{"formula": "SnRbH", "sg": "P21/m", "xc": "HSE06", "calculated smallest direct gap [eV]": 0.982}
{"formula": "SnPb3MgS5", "sg": "R3m", "case": "-2.4% [0001] uniaxial strain", "xc": "PBE0-1/3", "calculated smallest direct gap [eV]": 1.539, "energy relative to the unstrained cell [meV/atom]": 3.024, "uniaxial stress, positive in tension [GPa]": -1.628}
{"formula": "K3RbGe2As4", "sg": "Cm", "case": "-2% uniaxial strain along [100]", "xc": "DD-r2SCANH", "calculated smallest direct gap [eV]": 2.150}
{"formula": "Al5GaP3As3", "sg": "Pmm2", "xc": "HSE06", "calculated smallest direct gap [eV]": 1.909}
{"formula": "γ-GaSe", "sg": "R3m", "case": "+1.6% [1-100] uniaxial strain", "measured": "unstrained GaSe (R3m): band gap 2.0 eV", "xc": "HSE06+D3", "calculated smallest direct gap [eV]": 1.748}
{"formula": "YTeBr", "sg": "P4/nmm", "xc": "MS2", "calculated smallest direct gap [eV]": 0.973}
{"formula": "Zn3SnSe2Te2", "sg": "Amm2", "xc": "r2SCAN", "calculated smallest direct gap [eV]": 1.605}
{"formula": "Al4N3P", "sg": "P-43m", "xc": "r2SCANh", "remark": "doubtful", "calculated smallest direct gap [eV]": 0.814}
{"formula": "ordered K2S0.5Se0.5", "sg": "P4/mmm", "xc": "mBEEF", "calculated smallest direct gap [eV]": 2.936}
{"formula": "SnAl2Se", "sg": "I-42d", "case": "(110)-plane biaxial strain: +2%", "xc": "r2SCAN", "calculated smallest direct gap [eV]": 1.220}
{"formula": "ordered Hf0.75Zr0.25O2", "sg": "P-4m2", "case": "(100)-plane biaxial strain: -0.75%", "xc": "PBE0-1/3", "calculated smallest direct gap [eV]": 7.578}
{"formula": "Li2MgSiTe4", "sg": "I-42m", "case": "+1% [100] uniaxial strain", "xc": "r2SCAN0", "calculated smallest direct gap [eV]": 3.128}
{"formula": "CdLa2SiO6", "sg": "R-3", "xc": "evGW0@PBEsol", "calculated smallest direct gap [eV]": 6.367}
{"formula": "ThCa2S4", "sg": "Cmmm", "case": "-3% [001] uniaxial strain", "xc": "HSE06", "calculated smallest direct gap [eV]": 3.553}
{"formula": "Au4Sn2Se3STe2", "sg": "P1", "xc": "r2SCAN0", "calculated smallest direct gap [eV]": 2.358}
{"formula": "CaO", "sg": "P42/mnm", "measured": "CaO (phase not stated): smallest direct gap 6.93 eV (85 K, from exciton states)", "xc": "LDA", "calculated smallest direct gap [eV]": 2.978}
{"formula": "LaAlO3", "sg": "Imma", "case": "on the lattice of YAlO3", "measured": "unstrained LaAlO3 (rhombohedral perovskite, R-3c): band gap 5.5 eV (single crystal, 300 K, VUV optical absorption)", "xc": "HSE06", "calculated smallest direct gap [eV]": 5.232}
{"formula": "CaNaAs", "sg": "F-43m", "case": "in the unit cell of NaCaP", "xc": "HSE06", "calculated smallest direct gap [eV]": 2.687}
{"formula": "Sc2HgSe2Te2", "sg": "C2", "xc": "DD-r2SCANH", "calculated smallest direct gap [eV]": 2.309}
{"formula": "SiGe", "sg": "P-4m2", "case": "+3% uniaxial strain along [100], other dimensions held", "xc": "HSE12s", "calculated smallest direct gap [eV]": 0.829}
{"formula": "CdZn6Se7", "sg": "R3m", "xc": "HISS+SOC", "calculated smallest direct gap [eV]": 2.285}
{"formula": "2H delafossite AlCuO2", "case": "(11-20)-plane biaxial strain: +2%", "xc": "DD-RSH-CAM", "calculated smallest direct gap [eV]": 5.076}
{"formula": "hexagonal delafossite CuScO2", "case": "+2% [0001] uniaxial strain", "measured": "unstrained CuScO2 (3-layer polytype, R-3m): optical gap 3.88 eV (powder, UV-vis absorption spectra)", "xc": "LDA", "calculated smallest direct gap [eV]": 2.249}
{"formula": "ordered GaP0.2As0.8", "sg": "I-4m2", "measured": "GaP0.2As0.8 (alloy, F-43m): band gap 1.67 eV (polycrystal, 1e+17 carriers per cm³, 300 K, direct, electroreflectance)", "xc": "AM05", "calculated smallest direct gap [eV]": 0.698}